Calculations on the (110) surface of Y2ZrAs3 (space group I4/mmm) (5.6 Å film) with DFT-r2SCAN yield a DOS within ~0.2 eV of E_F of 0.270 states/eV per atom.
Calculations on the (010) surface of Pb3Zn2S5 (space group C2/m) (4.1 Å film) with HSEsol+SOC yield an ionisation energy of 6.0 eV.
Calculations on a (110) film of Mg-Ni-Ga compound MgNi2Ga (thickness: approx. 8 Å) with mBEEF (remark: doubtful) yield a DOS within ~0.2 eV of E_F of 0.471 states/eV per atom.
Calculations on V2NbTaLi4S8 (space group Imm2, #44) with DFT-PBEsol (remark: doubtful: it relaxed to a cell whose proportions differ from the given one's by over 8%) yield a hole effective mass (harmonic mean over directions) of 0.826 m0 and a mixing enthalpy with respect to P-6m2 Li2NbVS4 and P-6m2 Li2TaVS4 of -0.622 meV per atom.
With DFT (LDA), we obtain for Y3CBi(10-10) surface (space group P6_3/mmc, #194) (5.8 Å thick film) a work function Φ of 3.1 eV.
Calculations on the (100) surface of Bi3InSe6 (space group Cmc21) (11.5 Å film) with DFT-HSE06 yield a calculated energy band gap of 2.1 eV. In the lab, Bi1.5In0.5Se3 (alloy, R-3m) shows a band gap of 0.6 eV (film, optical).
With DFT-HSE06, we obtain for the (11-20) surface of Ti4N3 (titanium nitride) (space group R-3m, #166) (4.5 Å thick film) (remark: doubtful: it includes the strain energy of another functional's geometry) a γ_surf of 2.8 J/m^2.
With DFT-r2SCAN, we obtain for a neutral vacancy on the Cd sublattice (site 2 of 4) in ZnCd2SSe2 (space group Pm, #6) (cell size N_atoms = 48) an average outward movement of the atoms coordinating the defect site of -0.231 angstrom and a maximum change in position of a host atom of 0.346 angstrom.
With r²SCAN+D4, we obtain for the (11-20) surface of Ba-Au-Cu compound Ba2AuCu (space group R3m, #160) (9.1 Å thick film) a work function Φ of 2.5 eV.
Calculations on a neutral Ru-on-Ir antisite in Mo-Ru-Ir-Al compound Mo5RuIrAl (space group Pmm2, #25) (pure-element reservoirs, 32-atom supercell) with SCAN+rVV10 (remark: doubtful: it includes the strain energy of another functional's geometry) yield a formation energy of 0.9 eV.
Calculations on In5Te2SeS2 (space group R-3m, #166) with DFT-r2SCAN (remark: doubtful) yield a DOS within ~0.2 eV of E_F of 0.352 states/eV per atom.
Calculations on TiP4 (titanium phosphide) (space group Cmmm, #65) with rMS-RPBEl yield a DOS within ~0.4 eV of E_F of 0.438 states/eV per atom.
Calculations on Ti substituting for Y in Y2C3N6 (space group R-3c) (1 in 8) with DFT-r2SCAN (remark: doubtful: the run may have ended in a false, metastable or unconverged electronic or spin state) yield a largest atomic spin magnetic moment of 0.775 Bohr magnetons.
Calculations on In substituting for Zn in ZnO2 (zinc peroxide) (space group Pa-3, #205) (1 out of 16) with DFT-r2SCAN (remark: doubtful) yield a calculated maximum bandgap in the neighbourhood of the Fermi energy of 1.444 eV. As measured, ZnO2 (Pa-3) has a band gap of 4.5 eV (nanostructure, optical measurement).
Calculations on the (11-20) surface of RbGaSbH (space group P3m1) (10.9 Å film) with DFT-PBEsol yield a γ_surf of 0.4 J/m^2.
Calculations on Ga substituting for Zn in ZnCuY2As2O2 (space group P-4m2, #115) (1 out of 4) with vdW-DF2 yield a DOS within ~0.4 eV of E_F of 0.188 states/eV per atom.